1. Li2ZnSi (space group F-43m): WC average volume per atom 13.6 Å³ per atom [lab value: Li2ZnSi (P-3m1): volume = 16.06 Å³/atom (diffraction)]
2. CsWSO$_6$ (space group P312): PET-OMat-S (machine-learned potential) frequency of the lowest Γ-point optical mode (negative values denote imaginary frequencies) 53.05 cm-1
3. CaPt$_2$AlSn (space group P4/nmm), +2% uniaxial strain along [110]: rSCAN density of states within about 0.2 eV of the Fermi energy 0.514 states/eV per atom
4. RbCdSbCl6 (space group P312), +1.2% biaxial strain in the (0001) plane: DFT-PBEsol average volume per atom 32.4 Å³ per atom
5. MoPd$_4$ (space group I4/m), +2% biaxial strain in the (001) plane: DFT-PBEsol average volume per atom 14.7 Å³ per atom
6. PbSnO$_3$ (space group P4/mbm): DFT-r2SCAN E$_{form}$ -1.60 eV per atom
7. MgSc$_3$O (space group Cmcm): DFT-PBEsol density of states within about 0.2 eV of the Fermi energy 0.801 states/eV per atom
8. CuInSn (space group I-4m2): DFT (LDA) (remark: doubtful: it includes the strain energy of another functional's geometry) total energy with respect to the P42/mmc-ordered phase -6.146 meV/atom
9. CdSiO$_3$ (space group Pmma): vdW-DF-C09 theoretical band gap 2.00 eV [lab value: CdSiO3 (P21/c): band gap = 5.1 eV (powder, 10 K, synchrotron UV-VUV luminescence excitation edge)]
10. LaAuSTe (space group R$\bar{3}$m): HSE06+D3(BJ) (remark: doubtful) theoretical smallest direct gap 0.303 eV
11. TeS$_2$ (space group P6$_3$/mmc): r2SCAN50 theoretical band gap 2.57 eV
12. AuInSe2 (space group R-3m): vdW-DF2 frequency of the lowest Γ-point optical mode (negative values denote imaginary frequencies) 42.27 cm-1
13. Sc2Mn2Ga2C (space group C2/m), at 20 GPa: DFT-r2SCAN average volume per atom 12.9 Å³ per atom
14. Ba2TaPt4Si3 (space group P-4m2): DFT-PBEsol average volume per atom 19.6 Å³ per atom
15. Ge5Si10C (space group P3m1): DFT-HSE06 (remark: doubtful: it includes the strain energy of another functional's geometry) E$_{form}$ 0.18 eV per atom
16. Li$_8$Cu (space group I4/mmm), +2% biaxial strain in the (100) plane, other dimensions held: DFT-r2SCAN theoretical band gap 0.00 eV
17. C$_3$H$_5$AuClN (space group P2$_1$/m), at 2 GPa: r2SCAN+D3(BJ) (remark: doubtful) cell parameter along the c axis 9.840 Å [lab value: C3H5AuClN (P21/m): a = 4.463, b = 6.301, c = 10.063 Å (single crystal, 203 K, single-crystal X-ray diffraction, on the paper's own axes)]
18. La$_2$SnBr$_2$ (space group R$\bar{3}$m), -1% biaxial strain in the (0001) plane: HSE06+D3 theoretical smallest direct gap 0.752 eV, strain energy 1.562 meV/atom, average in-plane stress (tensile positive) -0.680 GPa
19. phenanthrene (C$_{14}$H$_{10}$), at 3 GPa: non-SCC DFTB+LJ (tight binding) reciprocal of the direction-averaged inverse hole effective mass 4.685 mₑ
20. AlIn$_2$N$_2$P (space group P3m1): SevenNet-l3i5 (machine-learned potential) average volume per atom 16.5 Å³ per atom
21. PtCo4Pd (space group P3m1): EAM (force field) average volume per atom 12.5 Å³ per atom
22. LaTaN$_2$O (space group Fmmm): DD-RSH-CAM theoretical smallest direct gap 1.506 eV [lab value: LaTaN2O (alloy, Imma): band gap = 2.0 eV (optical measurement)]
23. TlPtAsO6 (space group P312): DFT-r2SCAN average volume per atom 11.7 Å³ per atom
24. AlTe$_2$ (space group P$\bar{1}$): HSE06+D3 incompressibility 13 GPa